Simulation summary

Formula; Symmetry; System; Method; Volume [Å³/atom]; lab value
MgGeN2; R-3m; -; r²SCAN; 9.4; -
GaAl2N3; I-4m2, No. 119; -; GGA-PBE; 11.0; -
PdTi; P4/mmm; -; SevenNet-0 (machine-learned potential); 15.8; PdTi (Pm-3m): volume = 16.08 Å³/atom (diffraction)
MoP; P-6m2, No. 187; at 2 GPa; GGA-PBEsol; 14.0; MoP (P-6m2) at ambient pressure: volume = 14.35 Å³/atom (diffraction)
GaN; -; -; PBE+D3; 11.6; volume = 11.52 Å³/atom (diffraction)
C; Fd-3m; +1.6% biaxial strain in the (001) plane; SCC-DFTB (tight binding); 5.8; unstrained C (Fd-3m): volume = 5.67 Å³/atom (303 K, diffraction)
ordered Ge0.5Si0.5C; P-6m2, No. 187; -; PBE+D3; 15.6; -
ZnO; -; +3.6% biaxial strain in the (0001) plane; PET-MAD-S 1.6 (machine-learned potential); 12.2; unstrained ZnO (P63mc): volume = 11.90 Å³/atom (298 K, diffraction)
CdCl2; R-3m; +0.8% uniaxial strain along [11-20]; PBE+D3(BJ); 25.1; unstrained CdCl2 (R-3m): volume = 24.94 Å³/atom (diffraction)
Cu3Au-type NaPb3; -; -; GGA-PBEsol; 28.5; volume = 28.93 Å³/atom (diffraction)
InB3N4; P-43m; -; LDA; 7.8; -
Ga3N2P; P3m1, No. 156; -; PET-OMAD-S (machine-learned potential); 13.9; -